Computed values

dolomite-type SrB2SnO6 in R-3 by DFT-PBEsol → crystal density 4.512 g/cm³, average nearest-neighbor distance 1.565 Å, unit-cell parameter a 4.956 Å, length of lattice vector c 16.81 Å, average Sr-site bond length (6 nearest neighbors) 2.521 Å; vs experimental value: a = 4.941, c = 16.768 Å (diffraction)
Ca$_{4}$SeO$_{3}$ in Pm$\bar{3}$m by DFT-PBEsol → crystal density 3.480 g/cm³, average nearest-neighbor distance 2.578 Å, unit-cell parameter a 5.156 Å, mean bond length at the O site for 6-fold coordination 2.578 Å, mean bond length at the Se site for 6-fold coordination 2.578 Å
Ti$_{2}$InC MAX phase by DFT-PBEsol → crystal density 6.299 g/cm³, average nearest-neighbor distance 2.330 Å, unit-cell parameter a 3.108 Å, length of lattice vector c 14.03 Å, average In-site bond length (12 nearest neighbors) 3.054 Å; vs experimental value: density 6.2 g/cm³ (theoretical density from lattice parameters), a = 3.134, c = 14.077 Å (polycrystal, X-ray diffraction)
rutile hafnium(IV) oxide by DFT-PBEsol → crystal density 9.339 g/cm³, average nearest-neighbor distance 2.084 Å, unit-cell parameter a 4.826 Å, length of lattice vector c 3.214 Å, average Hf-site bond length (6 nearest neighbors) 2.085 Å; vs experimental value: HfO2 (tetragonal, P42/nmc): density 10.1 g/cm³
TaMo$_{2}$CN$_{2}$ in P$\bar{6}$m2 by DFT-PBEsol → crystal density 11.18 g/cm³, average nearest-neighbor distance 2.181 Å, unit-cell parameter a 2.893 Å, length of lattice vector c 8.456 Å, average Mo-site bond length (6 nearest neighbors) 2.179 Å
BaIn4 in I4/mmm by DFT-PBEsol → crystal density 6.766 g/cm³, average nearest-neighbor distance 3.048 Å, unit-cell parameter a 4.955 Å, length of lattice vector c 11.93 Å, average distance from the In site to its first coordination shell 2.925 Å
Cu3VSe4 in P-43m by DFT-PBEsol → crystal density 5.487 g/cm³, average nearest-neighbor distance 2.364 Å, unit-cell parameter a 5.526 Å, average V-site bond length (4 nearest neighbors) 2.354 Å; vs experimental value: a = 5.569 Å (powder)
TaW in P4/nmm, m/n superlattice, m = 2, n = 2 by DFT-PBEsol → crystal density 18.32 g/cm³, average nearest-neighbor distance 2.758 Å, unit-cell parameter a 3.195 Å, length of lattice vector c 6.478 Å, mean bond length at the W site for 8-fold coordination 2.758 Å, mean bond length at the Ta site for 8-fold coordination 2.803 Å
LiF in Fm-3m, +2% uniaxial strain along [001] by DFT-PBEsol → crystal density 2.659 g/cm³, average nearest-neighbor distance 1.992 Å, minimum first-shell distance around F 1.992 Å, distance from F to its farthest first-shell neighbor 2.042 Å, average Poisson strain -0.484 %; vs experimental value: unstrained LiF (Fm-3m): density 2.6 g/cm³ (single crystal, 293 K)
ZrW$_{2}$ in Fd$\bar{3}$m, (110) biaxial strain, ε = +1% by DFT-PBEsol → crystal density 13.86 g/cm³, average nearest-neighbor distance 2.826 Å, minimum first-shell distance around W 2.655 Å, distance from W to its farthest first-shell neighbor 2.706 Å, lattice strain perpendicular to the (110) planes -0.916 %; vs experimental value: unstrained ZrW2 (Cu2Mg type, Fd-3m): density 14.31 g/cm³
InGaO$_{2}$ in R$\bar{3}$m by DFT-PBEsol → crystal density 7.089 g/cm³, average nearest-neighbor distance 2.066 Å, unit-cell parameter a 2.994 Å, length of lattice vector c 19.60 Å, average In-site bond length (2 nearest neighbors) 2.253 Å
Sr$_{3}$La in Pm$\bar{3}$m by DFT-PBEsol → crystal density 3.589 g/cm³, average nearest-neighbor distance 4.036 Å, unit-cell parameter a 5.707 Å, mean bond length at the Sr site for 12-fold coordination 4.036 Å, mean bond length at the La site for 12-fold coordination 4.036 Å